Computed values

## strontium hafnate (R-3), (0001) plane strained biaxially by +2%
TPSSh results
theoretical E<sub>g</sub> (direct): 5.467 eV
expt.: SrHfO3 (Pnma): band gap 6.1 eV (film, spectroscopic ellipsometry)

## Sr<sub>2</sub>SiF<sub>8</sub> (C2/m), +2% axial strain in the [001] direction
HSE06 results
theoretical E<sub>g</sub> (direct): 8.835 eV
energy difference ΔE with respect to the unstrained lattice: 1.870 meV/atom
uniaxial stress σ (positive in tension): 2.043 GPa

## Cd2HgZnS4 (Amm2)
HSE06 results
theoretical E<sub>g</sub> (direct): 1.723 eV
hole conductivity effective mass (directional harmonic mean): 0.381 m_0

## CdHfN<sub>2</sub> (cadmium hafnium nitride) (R-3m)
HSE06 results
theoretical E<sub>g</sub> (direct): 2.064 eV

## HfSiGe2O8 (Cmm2)
r2SCAN results
theoretical E<sub>g</sub> (direct): 3.107 eV

## Cs<sub>2</sub>GaScO<sub>4</sub> (cesium gallium scandium oxide) (P2/m)
r2SCAN results
theoretical E<sub>g</sub> (direct): 2.813 eV

## Be6S5O (P31m)
HSE06 results
theoretical E<sub>g</sub> (direct): 4.763 eV

## MgCdZn2S4 (Amm2)
r2SCAN+D3(BJ)-ATM results
theoretical E<sub>g</sub> (direct): 2.458 eV

## InBiS3 (C2/m)
HSE06+D3(BJ) results
theoretical E<sub>g</sub> (direct): 2.180 eV
expt.: InBiS3 (Pnma): band gap 1.3 eV (film, 500 nm, optical absorption)

## Mg<sub>4</sub>CdSSe<sub>4</sub> (Imm2)
DD-RSH-CAM results
theoretical E<sub>g</sub> (direct): 3.956 eV

## LiBeP (lithium beryllium phosphide) (F-43m)
DD-r2SCANH results
theoretical E<sub>g</sub> (direct): 3.785 eV

## tin monosulfide (Cmc2<sub>1</sub>), (001) biaxial strain, ε<sub>∥</sub> = -4.5%, ε<sub>⊥</sub> = 0
r2SCANh results
theoretical E<sub>g</sub> (direct): 1.613 eV
expt.: unstrained SnS (alpha-SnS, orthorhombic Pnma): smallest direct gap 1.39 eV (single crystal, 27 K, spectroscopic ellipsometry)

## perovskite potassium tantalate, +2% axial strain in the [111] direction
HSE06 results
theoretical E<sub>g</sub> (direct): 4.063 eV
energy difference ΔE with respect to the unstrained lattice: 4.196 meV/atom
uniaxial stress σ (positive in tension): 5.545 GPa
expt.: unstrained KTaO3 (Pm-3m): smallest direct gap 4.35 eV (single crystal, spectroscopic ellipsometry)

## SnSi<sub>2</sub> (tin silicide) (I-4m2), (001) plane strained biaxially by +2%
HSE06 results
theoretical E<sub>g</sub> (direct): 0.761 eV

## lonsdaleite silicon, (10-10) plane strained biaxially by +1.5%
HSE06 results
theoretical E<sub>g</sub> (direct): 1.648 eV
expt.: unstrained Si (Fd-3m): smallest direct gap 3.4 eV (300 K)

## GeSc<sub>2</sub>Se<sub>4</sub> (R3m)
HISS+SOC results
theoretical E<sub>g</sub> (direct): 1.522 eV